Compound  Space group  Case  Method  Remark  Volume [Å^3/atom]  experimental value
Dy2ScInO  P4/mmm  -  SevenNet-l3i5 (machine-learned potential)  -  20.8  -
Zr2C  P42/mnm  -  DFT (LDA)  -  16.3  -
rhombohedral Sc2InC  No. 166  -  SevenNet-0 (machine-learned potential)  -  18.8  -
ScRuP  P-62m  -  DFT-PBEsol  -  14.6  -
orthorhombic Y2InGaN4  No. 38  -  optB88-vdW  -  16.2  -
Al2SiO5  Cmcm  -  rigid-ion Morse (force field)  doubtful: it relaxed to a cell whose proportions differ from the given one's by over 8%  9.4  Al2SiO5 (P-1): volume = 9.19 Å³/atom (diffraction)
Lu4O  Pm-3m  -  MACE-MPA-0 (machine-learned potential)  -  22.8  -
trigonal In2AlNAs2  No. 156  -  DFT-HSE06  -  21.8  -
B2 PdCu  Pm-3m  -  WC  -  13.0  volume = 13.34 Å³/atom (diffraction)
rhombohedral Ti2SiO  No. 160  -  DFT-HSE06  -  12.1  -
tetragonal Cu5InSb  No. 123  -  PET-OMat-S (machine-learned potential)  -  15.9  -
tetragonal AgV2Ga4  No. 139  -  r2SCAN+rVV10  -  15.4  -
tetragonal Ag2GaAlSe4  No. 121  -  DFT-HSE06  -  24.9  -
hexagonal ZrTi  No. 187  superlattice with 1/1 periodicity  DFT-r2SCAN  -  20.5  -
orthorhombic Au3Cu5  No. 65  under biaxial strain of +2.4% in the (001) plane  r2SCAN-L  -  14.3  -
monoclinic KMgCuS2  No. 13  at a pressure of 1.5 GPa  PET-OMat-S+D3(BJ) (machine-learned potential)  doubtful  20.9  -
BaMg4GeSi2  P4/mmm  -  DFT-HSE06  -  22.9  -
cubic Al2WMo  No. 225  -  DFT-PBEsol  -  14.9  -
GaAl6P4As3  R3m  -  DFT-r2SCAN  -  21.5  -
tetragonal Zn5S4Te  No. 82  -  PET-OMat-S+D3(BJ) (machine-learned potential)  -  21.0  -
monoclinic Ba4FeCoO6  No. 12  -  DFT-r2SCAN  -  17.1  -
trigonal Sn2In2STe4  No. 164  -  r2SCAN+rVV10  -  30.0  -
monoclinic Na2AuCoO4  No. 8  under biaxial strain of +0.75% in the (100) plane  CHGNet 0.3.0+D3(BJ) (machine-learned potential)  doubtful: it relaxed to a cell whose proportions differ from the given one's by over 8%  13.5  -
Pt2Zn5Au  I4/mmm  -  DFT-r2SCAN  -  14.6  -
GaAl2N3  P63mc  -  DFT-PBEsol  -  10.8  -
Nb3SeO8  C2/m  -  HSE06+D3(BJ)  -  12.6  -
tetragonal Zn4Cu4As3P  No. 107  -  DFT-r2SCAN  -  15.1  -
GaAlN2  P-4m2  +1.6% biaxial strain in the (001) plane  DFT-PBEsol  -  11.1  -
monoclinic Hf2MoC3  No. 12  -  DFT-PBEsol  -  11.4  -
rhombohedral zinc carbodiimide (ZnCN2)  No. 166  -  PET-MAD-S 1.6 (machine-learned potential)  -  10.5  ZnCN2 (I-42d): volume = 13.16 Å³/atom (293 K, diffraction)
tetragonal InAlSb2  No. 115  under biaxial strain of +2% in the (001) plane  PBEsol+SOC  -  32.4  -
orthorhombic Ta2FeCoNi4  No. 65  -  EAM (force field)  -  12.0  -